Simulation summary

With LDA, we obtain for Pb substituting for V in scheelite-type ScVO4 (I41/a) (1 in 4) a calculated largest E<sub>g</sub> near the Fermi energy of 2.220 eV and a calculated E<sub>gap</sub> (HOMO-LUMO) of 0.000 eV. In the lab, undoped ScVO4 (I41/amd) shows an optical gap of 3.49 eV (77 K, lowest band of the luminescence excitation spectrum).
With rev-vdW-DF2, we obtain for Lu substituting for Ag in Ag2CO3 (P21/m) (8.33% Lu) a calculated largest E<sub>g</sub> near the Fermi energy of 0.734 eV and a calculated E<sub>gap</sub> (HOMO-LUMO) of 0.734 eV. When undoped Ag2CO3 (monoclinic, P21/m) is measured, the band gap is 2.5 eV.
Calculations on substitutional Cr on the Ge site in zinc metagermanate ilmenite (site fraction 1/8) with DD-r2SCANH (remark: doubtful: the run may have ended in a false, metastable or unconverged electronic or spin state) yield a calculated largest E<sub>g</sub> near the Fermi energy of 3.831 eV and a calculated E<sub>gap</sub> (HOMO-LUMO) of 0.000 eV.
With LDA, we obtain for chalcostibite copper antimony disulphide a calculated largest E<sub>g</sub> near the Fermi energy of 0.679 eV and a calculated E<sub>gap</sub> (HOMO-LUMO) of 0.679 eV. When it is measured, the band gap is 1.5 eV (approximate).
With GGA-PBEsol, we obtain for substitutional Be on the Ge site in thortveitite-type scandium digermanate (site fraction 1/6) a calculated largest E<sub>g</sub> near the Fermi energy of 3.651 eV and a calculated E<sub>gap</sub> (HOMO-LUMO) of 0.296 eV.
Calculations on a neutral S antisite on the Te site (site 2 of 2) in TeS (P2<sub>1</sub>2<sub>1</sub>2<sub>1</sub>) (32 atoms/cell) with HSE06+D3(BJ) yield a calculated largest E<sub>g</sub> near the Fermi energy of 1.580 eV and a calculated E<sub>gap</sub> (HOMO-LUMO) of 1.580 eV.
Calculations on substitutional P on the N site (next to 2 Al and 4 Y) in AlSc<sub>2</sub>Y<sub>3</sub>N<sub>6</sub> (Cm) (doped with 8.33% phosphorus) with LDA yield a calculated largest E<sub>g</sub> near the Fermi energy of 0.271 eV and a calculated E<sub>gap</sub> (HOMO-LUMO) of 0.271 eV.
With r²SCAN, we obtain for the neutral H interstitial in Sn<sub>3</sub>HfO<sub>8</sub> (Immm) (24 atoms/cell) a calculated largest E<sub>g</sub> near the Fermi energy of 2.491 eV and a calculated E<sub>gap</sub> (HOMO-LUMO) of 0.000 eV.
With HSE06, we obtain for Ti substituting for Sc (site 2 of 5) in YSc5InN7 (R3m) (1 in 15) a calculated largest E<sub>g</sub> near the Fermi energy of 0.975 eV and a calculated E<sub>gap</sub> (HOMO-LUMO) of 0.000 eV.
Calculations on Zn<sub>2</sub>Cd<sub>2</sub>S<sub>3</sub>Se (Amm2) with HSE12 yield a calculated largest E<sub>g</sub> near the Fermi energy of 2.393 eV and a calculated E<sub>gap</sub> (HOMO-LUMO) of 2.393 eV.
Calculations on substitutional Sn on the Si site in Ge<sub>11</sub>Si (C2) (site fraction 1/4) with HSE06 yield a calculated largest E<sub>g</sub> near the Fermi energy of 0.715 eV and a calculated E<sub>gap</sub> (HOMO-LUMO) of 0.715 eV.
Calculations on Ga2S2Te (I41md) with r2SCAN+D3(BJ)-ATM yield a calculated largest E<sub>g</sub> near the Fermi energy of 2.477 eV and a calculated E<sub>gap</sub> (HOMO-LUMO) of 2.477 eV.
Calculations on substitutional Ge on the As site (site 1 of 2) in AsTeS<sub>2</sub> (P1) (site fraction 1/8) with HSE06 yield a calculated largest E<sub>g</sub> near the Fermi energy of 0.731 eV and a calculated E<sub>gap</sub> (HOMO-LUMO) of 0.000 eV.
Calculations on a neutral S antisite on the Te site in GaIn<sub>3</sub>TeS<sub>3</sub> (Pm) (32 atoms/cell) with HSE06 yield a calculated largest E<sub>g</sub> near the Fermi energy of 1.972 eV and a calculated E<sub>gap</sub> (HOMO-LUMO) of 1.972 eV.
Calculations on substitutional Lu on the Mg site in pyrite-type magnesium dioxide (site fraction 1/16) with HSE06 yield a calculated largest E<sub>g</sub> near the Fermi energy of 4.623 eV, a calculated E<sub>gap</sub> (HOMO-LUMO) of 0.000 eV, a total magnetization of the cell of 1 μB and a maximum local spin moment of 0.076 μB. When MgO2 (Pa-3) is measured, the optical gap is 4.41 eV (nanostructure, UV-Vis absorption).
Calculations on a neutral H interstitial in Ca3InN3 (P63/m) (28-atom cell) with MS1 yield a calculated largest E<sub>g</sub> near the Fermi energy of 0.395 eV and a calculated E<sub>gap</sub> (HOMO-LUMO) of 0.000 eV.